Calculated properties

Q: What does DFT-PBEsol give for Sr2PbTiO6 (P4/mmm)?
A: The average volume per atom is 13.5 A^3/atom.

Q: What does PET-OMat-S (machine-learned potential) give for GaInO3 (R-3, no. 148) (under uniaxial strain of -2.4% in the [1-100] direction)?
A: The average volume per atom is 11.5 A^3/atom.
Experiment gives unstrained GaInO3 (P63/mmc) a volume of 11.42 Å³/atom (diffraction).

Task: estimate the DFT (r2SCAN) result for GaIn2PSb2 (I-4m2, no. 119) (under uniaxial strain of +2% in the [001] direction).
Answer: average volume per atom 30.0 A^3/atom

Task: estimate the GFN1-xTB (tight binding) result for GaB5N5P (P3m1).
Answer: average volume per atom 10.1 A^3/atom

Q: What does PET-MAD-S 1.6 (machine-learned potential) give for arsenopyrite-type RuSSb (under uniaxial strain of -0.75% in the [010] direction)?
A: The average volume per atom is 18.4 A^3/atom.

Task: estimate the PET-OMat-S (machine-learned potential) result for SiGe5N8 (Cc) (-1.6% biaxial strain in the (001) plane).
Answer: average volume per atom 12.1 A^3/atom

Q: What does DFT (r2SCAN) give for NbSi4Ti2Zr (Pmm2, no. 25)?
A: The average volume per atom is 16.0 A^3/atom.

Q: What does DFT-PBE give for vacancy-ordered double perovskite cesium hexachlorostannate (Fm-3m, no. 225)?
A: The average volume per atom is 34.6 A^3/atom.
As measured, it has a volume of 30.97 Å³/atom (diffraction).

Q: What does DFT-PBEsol give for Ba2HfZrO6 (P4/mmm)?
A: The average volume per atom is 14.5 A^3/atom.

Task: estimate the optB88-vdW result for MgAl (R-3m).
Answer: average volume per atom 19.9 A^3/atom

Q: What does DFT-PBE give for AlCu (P-1, no. 2) (under uniaxial strain of +2% in the [001] direction)?
A: The average volume per atom is 14.3 A^3/atom.
Measurements on unstrained AlCu (C2/m) find a volume of 14.03 Å³/atom (diffraction).

Task: estimate the PET-OMAD-S (machine-learned potential) result for CuO (P42/mmc) (+1.5% biaxial strain in the (001) plane).
Answer: average volume per atom 10.9 A^3/atom
Measurements on unstrained CuO (C2/c) find a volume of 10.13 Å³/atom (diffraction).

Q: What does PET-MAD-S 1.6 (machine-learned potential) give for α-Si3N4 (P31c)?
A: The average volume per atom is 10.4 A^3/atom.
In the lab, Si3N4 (P31c) shows a volume of 10.49 Å³/atom (diffraction).

Task: estimate the DFT-PBEsol result for ordered NbAs0.5P0.5 (Pc, no. 7) (under uniaxial strain of -0.5% in the [100] direction).
Answer: average volume per atom 16.3 A^3/atom

Q: What does rev-vdW-DF2 give for GeO4Pb3 (Cm, no. 8)?
A: The average volume per atom is 18.0 A^3/atom.

Q: What does PET-OMat-S (machine-learned potential) give for Hg3SSeTe (P3m1)?
A: The average volume per atom is 31.5 A^3/atom.

Task: estimate the DFT-PBE result for ordered Sn0.5Ge0.5O2 (Cmmm, no. 65) ((001) biaxial strain, ε = -1%).
Answer: average volume per atom 11.0 A^3/atom

Task: estimate the GFN1-xTB (tight binding) result for CSi5 (P-6m2, no. 187) ((0001) biaxial strain, ε = +0.5%).
Answer: average volume per atom 18.4 A^3/atom

Q: What does DFT-PBEsol give for Fe3Si (Fm-3m) (at 20 GPa)?
A: The average volume per atom is 9.9 A^3/atom.
Measurements on Fe3Si (Fm-3m) at ambient pressure find a volume of 11.24 Å³/atom (diffraction).

Task: estimate the DFT-PBE result for Ag2S (Cmcm) (-1.2% biaxial strain in the (100) plane).
Answer: average volume per atom 20.7 A^3/atom
Experimentally, unstrained Ag2S (P21/c) has a volume of 18.93 Å³/atom (diffraction).

Q: What does SevenNet-l3i5 (machine-learned potential) give for As2Ni6P (P-6, no. 174) ((0001) biaxial strain, ε = +0.75%)?
A: The average volume per atom is 12.1 A^3/atom.

Task: estimate the PET-MAD-S 1.6 (machine-learned potential) result for ordered Cd0.5Zn0.5Se (P3m1, no. 156).
Answer: average volume per atom 25.7 A^3/atom

Task: estimate the DFT-PBEsol result for AuAgZn2 (P4/mmm).
Answer: average volume per atom 15.2 A^3/atom
In the lab, AuAgZn2 (Fm-3m) shows a volume of 15.60 Å³/atom (diffraction).

Q: What does MACE-MPA-0 (machine-learned potential) give for AgZr3 (Pm-3m, no. 221) ((001) biaxial strain, ε = -1.5%)?
A: The average volume per atom is 21.2 A^3/atom.
Measurements on unstrained AgZr3 (P4/mmm) find a volume of 20.78 Å³/atom (diffraction).